First-principles data

Ca₂TiSnO₆ (#87) (constrained to the Pb₂TiSnO₆ lattice) was studied in WC, where its theoretical Eg (direct) equals 2.678 eV.
Within DFT-PBEsol, ordered Hf₀.₂₅Zr₀.₇₅O₂ (#25) ((100) plane strained biaxially by -2%) is found to have an a-axis lattice constant of 3.637 Å, a b-axis lattice constant of 7.012 Å, a c of 5.061 Å, a mass per unit volume of 7.465 g/cm³, an average nearest-neighbor distance ⟨dNN⟩ of 2.071 Å and a d_min(Zr–first shell) of 2.061 Å.
Within DFT-PBEsol, MnCo4Ni3 (P-4m2) (-0.8% biaxial strain in the (100) plane) is found to have a density of electronic states g(E) within roughly 0.2 eV on either side of the Fermi level of 1.197 states/eV per atom, a degree of spin polarisation around EF of -25.14 %, a largest single-site spin moment (m_max) of 2.635 μ_B, a strain energy of 1.157 meV per atom and an average in-plane stress (σxx + σyy)/2 (tensile > 0) of -2.121 GPa.
double perovskite Cs₂AgInF₆ was studied in DFT-PBEsol, where its volume per atom equals 18.3 Å³ per atom.
Within DFT-r2SCAN, TiTaSi2 (P-6m2) (+3.38% shear strain between [11-20] and [0001]) is found to have a density of electronic states g(E) within roughly 0.2 eV on either side of the Fermi level of 0.398 states/eV per atom, a mean Fermi velocity ⟨vF⟩ of 6.969 10⁵ m/s, a strain energy of 6.648 meV per atom and a shear stress component of 4.074 GPa.
Pt₃Zn₃Sn₂ (#187) ((0001) plane strained biaxially by +3%) was studied in PET-OMat-S (machine-learned potential), where its volume per atom equals 17.7 Å³ per atom.
MgSn₃ (#65) was studied in DFT-PBE, where its theoretical energy gap equals 0.00 eV.
low cristobalite (SiO₂) (+2.4% [100] uniaxial strain) was studied in PBE0@PBE, where its theoretical Eg (direct) equals 8.106 eV. Experimentally, unstrained SiO2 (P42/mnm) has an optical gap of 8.75 eV (single crystal, 290 K, optical absorption threshold).
L10 AuCu (#123) ((001) plane strained biaxially by +2%) was studied in r2SCAN+D4, where its density of electronic states g(E) within roughly 0.2 eV on either side of the Fermi level equals 0.293 states/eV per atom and its mean Fermi velocity ⟨vF⟩ equals 12.22 10⁵ m/s.
Within DFT-PBEsol, rh-In₂O₃ (-3% [0001] uniaxial strain) is found to have a volume per atom of 12.5 Å³ per atom. As measured, unstrained In2O3 (R-3c) has a volume of 12.61 Å³/atom (diffraction).
Within GLLB-SC, Cu3NbSe2S2 (Cmm2) (-1% biaxial strain in the (001) plane) is found to have an electron effective mass of 1.12 m_e.
Within PBE+D3(BJ), ordered WSe₁.₂₅S₀.₇₅ (#8) ((100) plane strained biaxially by -3.6%) is found to have a strain energy of 42.60 meV per atom and an average in-plane stress (σxx + σyy)/2 (tensile > 0) of -10.64 GPa.